Simulation summary

Q: What does DFT-HSE06 give for Bi2Cu4S5 (R-3m)?
A: The calculated band-gap energy is 0.00 eV.

Q: What does DFT-r2SCAN give for Ti4CoSb2 (I4/mcm)?
A: The size of the spin moment per titanium atom with spin-orbit interaction included is 0.36 Bohr magnetons.

Q: What does DFT-r2SCAN give for YCuSnS3 (Pnma)?
A: The E_f is -1.18 eV per atom.

Task: estimate the r²SCAN+rVV10 result for Tl3CeSb3Se8 (R-3m).
Answer: calculated band-gap energy 0.05 eV

Task: estimate the DFT-r2SCAN result for Ba2AuGe3 (P-6m2).
Answer: mean Ba Bader volume 28.4 Å3, mean Au Bader volume 30.0 Å3 and mean Ge Bader volume 27.9 Å3

Q: What does DFT-r2SCAN give for Pd2Pt6Cu (P-6m2)?
A: The real part of the dielectric function at 633 nm is -18 and the absorptive part ε_2 of the complex permittivity for 633 nm light is 19.

Task: estimate the DFT-r2SCAN result for Nb2FeCo3 (P63/mmc).
Answer: E_f -0.07 eV per atom

Q: What does DFT-HSE06 give for Sr2Mg(BO3)2 (C2/m)?
A: The calculated minimum direct band gap is 6.52 eV and the bandgap calculated with spin–orbit coupling (SOC) is 6.52 eV.
In experiments on it, the optical gap is 7.21 eV (single crystal, UV cut-off edge in transmission).